trigonal ordered Sn0.125Ge0.25Si0.625 [#156], +0.8% (0001) biaxial strain | PET-OMat-S (machine-learned potential) | volume: 23 Å³ per atom
cubic barium aluminum niobate (Ba2AlNbO6) [#225] | GGA-PBEsol | volume: 13 Å³ per atom
orthorhombic La4N2Se3 [#58] | GGA-PBE | volume: 26 Å³ per atom
rhombohedral Ga2CS [#160] | PET-OMat-S (machine-learned potential) | volume: 16 Å³ per atom
monoclinic ordered ZnS0.75Te0.25 [#8], -3% (001) biaxial strain | SevenNet-0 (machine-learned potential) | volume: 22 Å³ per atom
orthorhombic ordered Na0.5Li0.5MgF3 [#38] | PET-OMat-S+D3(BJ) (machine-learned potential) | volume: 11 Å³ per atom
orthorhombic ordered Si0.5Ge0.5 [#44] | Tersoff (force field) | volume: 21 Å³ per atom
tetragonal GeSc2Se2Te2 [#119], -1.2% (001) biaxial strain | PET-OMat-S (machine-learned potential) | volume: 26 Å³ per atom
orthorhombic TaMo [#65] | r²SCAN | volume: 17 Å³ per atom
CoNiCu2 [P3m1], -2% biaxial strain in the (0001) plane | EAM (force field) | volume: 11 Å³ per atom
orthorhombic Mg5ZnO6 [#65], P = 7.5 GPa | GGA-PBEsol | volume: 9 Å³ per atom
O3-NaScO2 [#166], +3% (0001) biaxial strain | PET-OMat-S (machine-learned potential) | volume: 13 Å³ per atom; vs measured: unstrained NaScO2 (R-3m): volume = 11.77 Å³/atom (diffraction)
LaTa3O9 [C2/m] | GGA-PBEsol | volume: 14 Å³ per atom; vs measured: LaTa3O9 (Pnma): volume = 12.11 Å³/atom (diffraction)
tetragonal ordered Al0.75Ga0.25S [#97], P = 3 GPa | PET-OMat-S (machine-learned potential) | volume: 20 Å³ per atom
monoclinic LaLuSi2O7 [#5] | GGA-PBEsol | volume: 13 Å³ per atom
trigonal HfNb2N3 [#164], P = 5 GPa | r²SCAN | volume: 11 Å³ per atom
hexagonal CaCdGe [#189] | PBE+D3(BJ) | volume: 23 Å³ per atom
trigonal TiSiC2 [#156], ordered P3m1 structure with 12% unlike-atom pairs | GGA-PBE | volume: 12 Å³ per atom
tetragonal Hf2CrN3 [#139] | PET-OMat-S (machine-learned potential) | volume: 11 Å³ per atom
monoclinic rubidium hydroxide (RbOH) [#11] | GGA-PBEsol | volume: 16 Å³ per atom
tetragonal manganese gallium selenide (MnGa2Se4) [#121], -1.6% (001) biaxial strain | SevenNet-0 (machine-learned potential) | volume: 25 Å³ per atom; vs measured: unstrained MnGa2Se4 (I-4): volume = 24.76 Å³/atom (diffraction)
trigonal ordered Ga0.5Al0.5As [#156], +2.4% (0001) biaxial strain | LAK | volume: 25 Å³ per atom
IrGe [Pnma], -1% biaxial strain in the (001) plane | TPSS | volume: 16 Å³ per atom; vs measured: unstrained IrGe (Pnma): volume = 15.37 Å³/atom (diffraction)
tetragonal ordered BaZr0.5Ti0.5O3 [#123], -1% axial strain in the [001] direction | PET-OMat-S+D3(BJ) (machine-learned potential) | volume: 14 Å³ per atom
rhombohedral ordered Ta0.5Nb0.5C [#166] | PET-OMAD-S (machine-learned potential) | volume: 11 Å³ per atom
monoclinic ordered Mg0.4Zn0.6O [#8], -1% (001) biaxial strain | GGA-PBE | volume: 12 Å³ per atom
orthorhombic ordered Hf0.5Zr0.25Ti0.25O2 [#21], +1.2% (001) biaxial strain | PET-OMAD-S (machine-learned potential) | volume: 13 Å³ per atom
TaN [P63mc] | CHGNet 0.3.0 (machine-learned potential) (remark: doubtful: it relaxed to a cell whose proportions differ from the given one's by over 8%) | volume: 13 Å³ per atom; vs measured: TaN (P6/mmm): volume = 11.31 Å³/atom (diffraction)
Gd2Co9C6 [P6/mmm] | PBE+U | volume: 11 Å³ per atom
MgCu2-type ZrW2, -2.4% (001) biaxial strain | MACE-MPA-0 (machine-learned potential) | volume: 18 Å³ per atom; vs measured: unstrained ZrW2 (Fd-3m): volume = 18.51 Å³/atom (diffraction)
trigonal ordered Cd0.5Zn0.5S [#156] | LDA | volume: 21 Å³ per atom
trigonal Nb4CN3 [#164] | GGA-PBE | volume: 11 Å³ per atom